Sr5Ti4TaN10 (space group P4/n) / r²SCAN / formation energy: -1.55 eV/atom
La16TbIr15O48 (space group P-1, triclinic) / r2SCANh / formation energy: -2.37 eV/atom
Sr6Fe4O13 (space group Cmmm, orthorhombic) / r2SCAN+U / formation energy: -2.48 eV/atom
La2Cu2Pb (space group Cmmm, orthorhombic) / r²SCAN / formation energy: -0.42 eV/atom
CaY7Si8Te24 (space group R3) / r²SCAN / formation energy: -0.89 eV/atom
triclinic Mn4Al11 / r²SCAN / formation energy: -0.22 eV/atom; vs experiment: formation enthalpy -318.1 kJ/mol
Ti19V4O48 (space group Cm, monoclinic) / r2SCAN+U / formation energy: -3.07 eV/atom
Cs2NaLi3Bi2 (space group R3m) / r2SCAN+rVV10 / formation energy: -0.52 eV/atom
Ti8Al4CN3 (space group P-3m1) / r²SCAN / formation energy: -1.16 eV/atom
Mg5CdSn6As12 (space group I-4, tetragonal) / r²SCAN / formation energy: -0.37 eV/atom
Zn8Ti6V6N9 (space group P-3, trigonal) / r²SCAN / formation energy: -1.11 eV/atom
PrRhS3 (space group Cmcm) / r²SCAN / formation energy: -1.45 eV/atom
Hf5Nb13Sn8C12 (space group P2/m, monoclinic), no spin / r²SCAN / formation energy: -0.58 eV/atom
RuAl3Ge2 (space group Pbcn, orthorhombic) / r²SCAN / formation energy: -0.33 eV/atom
SeS (space group R-3) / r²SCAN / formation energy: 0.04 eV/atom
K2NaIrH6 (space group Fm-3m) / r²SCAN / formation energy: -0.46 eV/atom
K2BiNbO6 (space group R-3, rhombohedral) / r²SCAN / formation energy: -2.01 eV/atom
BaYRu4As4 (space group P4/mmm, tetragonal) / r²SCAN / formation energy: -0.79 eV/atom
GaAlF6 (space group Fm-3m, cubic) / r²SCAN / formation energy: -3.36 eV/atom
K3Ba2La3Pt4Zn4C12 (space group P-3m1, trigonal) / r2SCAN+rVV10 / formation energy: -0.42 eV/atom
Mo19Si5B16 (space group Pmm2, orthorhombic) / r²SCAN / formation energy: -0.48 eV/atom
Zr3FeAl5 (space group P-3m1, trigonal) / r²SCAN / formation energy: -0.54 eV/atom
HfFe8Si4 (space group Immm) / r²SCAN / formation energy: -0.26 eV/atom
TiW7Si13N28 (space group R3, rhombohedral) / r²SCAN / formation energy: -1.08 eV/atom
Y2Po3 (space group R-3m, rhombohedral) / r²SCAN / formation energy: -1.31 eV/atom
LiCrGeO4 (space group P4_122, tetragonal) / r2SCAN+U / formation energy: -2.22 eV/atom
BaAl2O(BO3)2 (space group P21/m) / r²SCAN / formation energy: -3.02 eV/atom
KCr2Te4 (space group R-3m, rhombohedral) / r2SCAN+rVV10 / formation energy: -0.60 eV/atom
GeNb2Mo2S8 (space group Cmce, orthorhombic) / r2SCAN+rVV10 / formation energy: -1.02 eV/atom
Ba16O15(O2) (space group I4/mmm), no spin / r²SCAN / formation energy: -2.69 eV/atom
ZrMnZn4 (space group F-43m, cubic) / r²SCAN / formation energy: -0.19 eV/atom
Rb3Mg2ICl6 (space group I4/mmm) / r2SCAN+rVV10 / formation energy: -2.17 eV/atom